Simulation summary

Co<sub>5</sub>Al<sub>4</sub>Pb in P4/mmm
functional: HSE06
volume: 12.2 Å³/atom

HfZr<sub>2</sub>SiC<sub>4</sub> in P3m1, (11-20) biaxial strain, ε = +1.5%
functional: PBEsol
volume: 14.8 Å³/atom

ZnGePAs in R3m
functional: LDA
volume: 20.6 Å³/atom

Ag<sub>2</sub>BrI in P4<sub>2</sub>cm
functional: rVV10
volume: 31.5 Å³/atom

Zr<sub>4</sub>Te<sub>4</sub>SSe<sub>3</sub> in Cm
functional: rVV10
volume: 28.7 Å³/atom

ZrS<sub>2</sub> in R-3m, (0001) biaxial strain, ε = +1%
functional: PET-OMAD-S+D3(BJ) (machine-learned potential)
volume: 20.9 Å³/atom

NaLiAg<sub>2</sub>HfS<sub>4</sub> in P-42m, (001) biaxial strain, ε = +1%
functional: SCAN
volume: 24.5 Å³/atom

CsO<sub>2</sub>Cl in Cmcm
functional: PBEsol
volume: 22.8 Å³/atom

LaY<sub>3</sub>Ag<sub>2</sub> in P4/mmm
functional: rSCAN
volume: 27.7 Å³/atom

SiGe<sub>9</sub> in I-4m2
functional: AM05
volume: 22.5 Å³/atom

delafossite AgInO<sub>2</sub> in R-3m, [1-100] axis strained uniaxially by +2.4%
functional: HSEsol
volume: 14.5 Å³/atom
observed: unstrained AgInO2 (R-3m): volume = 14.63 Å³/atom (diffraction)

AgInRuH6 in P312
functional: LDA
volume: 9.5 Å³/atom

Sb<sub>4</sub>Al<sub>4</sub>P<sub>3</sub>As<sub>5</sub> in Cm
functional: PBE0
volume: 26.6 Å³/atom

La2TeSeCl2 in Pmm2
functional: rVV10
volume: 35.1 Å³/atom

Hf<sub>3</sub>SnO<sub>8</sub> in Immm
functional: optB88-vdW
volume: 12.6 Å³/atom

BiSbTe<sub>3</sub> in P2<sub>1</sub>/m
functional: optB88-vdW
volume: 37.8 Å³/atom